KN3H [P1, No. 1] by HSEsol → calculated band gap 4.13 eV
AgScS2 [I4_1/amd, No. 141] by r²SCAN → calculated band gap 0.72 eV
YSiBr5 [P2_1/m, No. 11] by HSE06 → calculated band gap 2.55 eV
Cu2HgSiTe4 [Pmn21] by HSE06 → calculated band gap 0.93 eV
Al10As4S9 [P6_3, No. 173] by HSE06 → calculated band gap 3.61 eV
PaTa2B3O12 [Fddd, No. 70] by HSE06 → calculated band gap 4.80 eV
GeSbS [Pnna] by HSE06+D3 → calculated band gap 2.19 eV
Os4GeSi3 [P4/mmm, No. 123] by PBEsol → calculated band gap 0.00 eV
CaZnSn3O8 [P6_3mc, No. 186] by HSE06 → calculated band gap 3.45 eV
Ga3AlTeSe3 [P1, No. 1] by r2SCAN+D4 → calculated band gap 1.72 eV
Cs2Hf3O6(O2) [C2/m, No. 12] by HSE06 → calculated band gap 3.09 eV
Ag6Sn9GeP12 [I-4, No. 82] by r2SCANh → calculated band gap 0.96 eV
SrAs2O6 [P-31m, No. 162] by r²SCAN → calculated band gap 4.40 eV
BaBi2O6 [P-31m, No. 162] by HSE06 → calculated band gap 2.81 eV [experiment: optical gap 2.6 eV (diffuse reflectance)]
Cu3Pd2PtO6 [Pmna] by HSE06 → calculated band gap 2.76 eV
GeO2 [Pbcn, No. 60] by an optimally tuned hybrid with spin-orbit coupling → calculated band gap 4.91 eV [experiment: GeO2 (rutile, P42/mnm): band gap 4.6 eV (single crystal, spectroscopic ellipsometry)]
BaCo2MnO6 [R-3] by r2SCAN+U → calculated band gap 2.53 eV
CrNiAs2 [P-3m1, No. 164] by r²SCAN → calculated band gap 0.00 eV
grumiplucite (Bi2HgS4) [C2/m, No. 12] by DD-r2SCANH with spin-orbit coupling → calculated band gap 1.49 eV [experiment: band gap 1.41 eV (powder, diffuse reflectance)]
SbSe [Pbcm, No. 57] by r2SCAN+rVV10 → calculated band gap 0.41 eV
Tl2PtSiS4 [I4/mcm, No. 140] by G0W0 with spin-orbit coupling → calculated band gap 0.92 eV
Si5As2 [C2/m] by HSE06 → calculated band gap 0.92 eV
Ga2SnS3 [P3m1, No. 156] by HSE06 → calculated band gap 1.95 eV
Ca2InGa2GeSi2O12F [P21/m], permittivity: HSE06 by an optimally tuned hybrid with spin-orbit coupling and HSE06's permittivity → calculated band gap 6.66 eV
Zn3BeS4 [R3m, No. 160] by HSE06 → calculated band gap 3.83 eV
CaLaSe2 [R-3m, No. 166] by r²SCAN → calculated band gap 0.00 eV
Hg8Mo3O13 [P2/c] by HSE06 → calculated band gap 1.98 eV
Y2NF3 [P-4m2, No. 115] by DD-RSH-CAM with spin-orbit coupling → calculated band gap 4.97 eV
(BF3)(PF3) [P1, No. 1] by HSE06 → calculated band gap 7.39 eV
Sc3Al8Ge [C2/m, No. 12] by r²SCAN → calculated band gap 0.00 eV
RbZnInAs2 [Pnma, No. 62] by HSE06+D3 → calculated band gap 0.84 eV
Ge2As2TeSe4 [P-3m1] by HSE06+D3 → calculated band gap 0.53 eV